DFT results

We ran GGA-PBEsol on Y2InN3 (P-3m1) (at 15 GPa) and found that its frequency of the lowest Γ-point optical mode (negative values denote imaginary frequencies) is 117.6 1/cm and its ⟨ε∞⟩ is 9.045. When Ti4VAl2B3 (R-3m) is calculated with GGA-PBE, the calculated gap between occupied and unoccupied bands at the sampled k-points (may overestimate the band gap, reported as 0 below 0.1 eV) is 0.00 eV. When C15 KBi2 (+3.6% biaxial strain in the (001) plane) is calculated with PBE+D3(BJ) (remark: doubtful), the D(E) averaged from about 0.2 eV below to about 0.2 eV above EF is 0.590 states/eV per atom. When Co2PbSb3O8 (Ama2) is calculated with PBE+U, the volume per atom is 16.1 Å3/atom. We ran GGA-PBE on cubic perovskite CsCdF3 (Pm-3m) and found that its lattice parameter along the a axis is 4.559 Å, its mass per unit volume is 5.299 g/cc and its average nearest-neighbor distance ⟨dNN⟩ is 2.468 Å. In the lab, it shows a = 4.47 Å and a density of 5.639 g/cm³ (perovskite (cubic), 298 K, X-ray). When a nanosheet of MoSe2 is calculated with GGA-PBE, the IP is 5.32 eV. We ran SevenNet-0 (machine-learned potential) on EuAg3Hg2 (Cmmm) and found that its modulus of rigidity (Hill average) is 14.73 GPa, its modulus of elasticity (Hill average) is 40.80 GPa, its Poisson's ratio (Voigt–Reuss–Hill average) is 0.385, its aggregate compressional wave velocity VP is 2.786 km s⁻¹, its transverse wave speed cT in a polycrystalline solid is 1.205 km s⁻¹ and its Debye temperature (elastic) is 140.7 K. We ran PET-OMat-S (machine-learned potential) on NaInB2C2 (P-3m1) (remark: without LO-TO splitting) and found that its highest-frequency Γ mode without LO–TO splitting is 887 1/cm.